DFT results

compound & space group & case & theory & remark & result & expt. \\
\hline
CsPbClBr$_2$ & No. 123 & - & PBEsol & doubtful: it includes the strain energy of another functional's geometry & formation energy -1.4 eV atom⁻¹ & - \\
ReSTe & P-6m2 & at 2 GPa & PBE+D3(BJ) & - & volume per atom 19 Å³ per atom & ReSTe (F-43m) at ambient pressure: volume 21.19 Å³/atom (diffraction) \\
TiCO$_4$ & No. 186 & - & PBEsol & without LO-TO splitting & ω$_{max}$(Γ) 1199 cm-1 & - \\
HfNb$_2$VO$_8$ & No. 65 & - & PBEsol & - & volume per atom 11 Å³ per atom & - \\
Ag$_3$Zn & No. 221 & - & AM05 & - & volume per atom 16 Å³ per atom & - \\
V$_2$Te$_3$ & No. 148 & -1% isotropic strain within the (0001) plane & PBE & - & net spin moment 0.8 μ_B/atom & - \\
CaZrO$_3$ & No. 8 & -2.4% isotropic strain within the (010) plane & r2SCAN & - & m$_e$* 1.29 m_0 & - \\
TaNb4N5 & P-6m2 & -2.4% biaxial strain in the (11-20) plane & r2SCAN & - & electronic DOS in a window of about ±0.2 eV centered on the Fermi energy 0.070 states/eV per atom; average in-plane normal stress (+ tensile, − compressive) -19.36 GPa & - \\